AlB2-type VB₂ (P6/mmm, No. 191) by PBEsol → average volume per atom 7.7 Å³ per atom [experiment: volume = 7.93 Å³/atom (295 K, diffraction)]
sphalerite ZnSe, -1% biaxial strain in the (111) plane by Stillinger-Weber (force field) → average volume per atom 22.5 Å³ per atom [experiment: unstrained ZnSe (F-43m): volume = 22.55 Å³/atom (diffraction)]
C1 N2 Nb1 Ta2 (P6̄m2, No. 187) by r2SCAN → average volume per atom 11.0 Å³ per atom
K1 Te2 Y1 (R3̄m, No. 166) by LAK → average volume per atom 36.8 Å³ per atom
Au2 Ga1 Hf1 (Fm3̄m, No. 225) by PET-OMAD-S (machine-learned potential) → average volume per atom 17.5 Å³ per atom
Al1 Cu1 (P6₃/mmc, No. 194) by PW91 → average volume per atom 13.9 Å³ per atom [experiment: Al1 Cu1 (C2/m): volume = 14.03 Å³/atom (diffraction)]
trigonal Mg₃Sb₂, at 1 GPa by revTPSS → average volume per atom 25.6 Å³ per atom [experiment: Mg3Sb2 (P-3m1) at ambient pressure: volume = 26.18 Å³/atom (diffraction)]
In3 La1 (Pm3̄m, No. 221), +3% uniaxial strain along [110] by PBEsol → average volume per atom 26.4 Å³ per atom
Ge1 N1 Na1 O1 (R3m, No. 160) by revPBE → average volume per atom 20.3 Å³ per atom
Al1 Ga1 N3 Sc1 (I4mm, No. 107) by PBEsol → average volume per atom 9.8 Å³ per atom
Hg2 Y1 (P6/mmm, No. 191) by r2SCAN → average volume per atom 24.0 Å³ per atom [experiment: volume = 23.23 Å³/atom (diffraction)]
C1 Sc2 (R3̄m, No. 166) by PET-OMAD-S (machine-learned potential) → average volume per atom 17.2 Å³ per atom
Ag1 Bi1 Cl6 Rb2 (Fm3̄m, No. 225) by PBEsol → average volume per atom 29.9 Å³ per atom
Be1 Hf1 Si1 (P6₃/mmc, No. 194) by PET-OMAD-S (machine-learned potential) → average volume per atom 13.8 Å³ per atom
LiI (Fm-3m), +1.5% biaxial strain in the (001) plane by CHGNet 0.3.0+D3(BJ) (machine-learned potential) → average volume per atom 25.3 Å³ per atom [experiment: unstrained LiI (Fm-3m): volume = 27.00 Å³/atom (diffraction)]
LaCu2 (P6/mmm) by PBE → average volume per atom 21.3 Å³ per atom [experiment: volume = 20.81 Å³/atom (diffraction)]
Nb (Im-3m), at 3 GPa by PBE → average volume per atom 17.8 Å³ per atom [experiment: Nb (Im-3m) at ambient pressure: volume = 18.56 Å³/atom (diffraction)]
Ge1 Si1 W1 (P4/nmm, No. 129) by r2SCAN → average volume per atom 14.2 Å³ per atom
Bi1 Pt1 Se1 (P2₁3, No. 198) by rSCAN → average volume per atom 23.0 Å³ per atom
Ni1 Pd1 Si4 (P4/mmm, No. 123) by MACE-MPA-0 (machine-learned potential) → average volume per atom 15.0 Å³ per atom
cubic Li₃Sb, -1.6% biaxial strain in the (001) plane by PBEsol+D3(BJ) → average volume per atom 15.8 Å³ per atom [experiment: unstrained Li3Sb (Fm-3m): volume = 17.75 Å³/atom (diffraction)]
rutile SnO2 (P42/mnm), +2.25% biaxial strain in the (001) plane by PBE → average volume per atom 13.0 Å³ per atom [experiment: unstrained SnO2 (P42/mnm): volume = 11.92 Å³/atom (diffraction)]
S1 Ti1 (P4/nmm, No. 129) by PBEsol → average volume per atom 14.8 Å³ per atom [experiment: S1 Ti1 (R-3m): volume = 14.86 Å³/atom (diffraction)]
B2 LuAu, -1.5% biaxial strain in the (001) plane by r2SCAN → average volume per atom 21.3 Å³ per atom [experiment: unstrained LuAu (Pm-3m): volume = 21.35 Å³/atom (diffraction)]
D019 Ni₃Sn by PBEsol → average volume per atom 12.4 Å³ per atom [experiment: volume = 12.89 Å³/atom (diffraction)]
ε-CoSi by PET-OMAD-S (machine-learned potential) → average volume per atom 10.5 Å³ per atom
Ca1 Mg3 S4 (Pm3̄m, No. 221) by PBE → average volume per atom 19.4 Å³ per atom
K2CaC2O6 (R-3m) by r2SCAN → average volume per atom 13.7 Å³ per atom [experiment: volume = 13.80 Å³/atom (diffraction)]
C (Fd-3m), +0.8% biaxial strain in the (001) plane by r2SCAN → average volume per atom 5.7 Å³ per atom [experiment: unstrained C (Fd-3m): volume = 5.67 Å³/atom (323 K, diffraction)]
HfSiO4 (I41/amd), at 3 GPa by PBEsol → average volume per atom 10.6 Å³ per atom [experiment: HfSiO4 (I41/amd) at ambient pressure: volume = 10.73 Å³/atom (diffraction)]
rock-salt NbC by r2SCAN → average volume per atom 11.3 Å³ per atom [experiment: volume = 11.16 Å³/atom (diffraction)]
rock-salt SrS (Fm-3m) by LDA → average volume per atom 25.9 Å³ per atom [experiment: volume = 27.27 Å³/atom (diffraction)]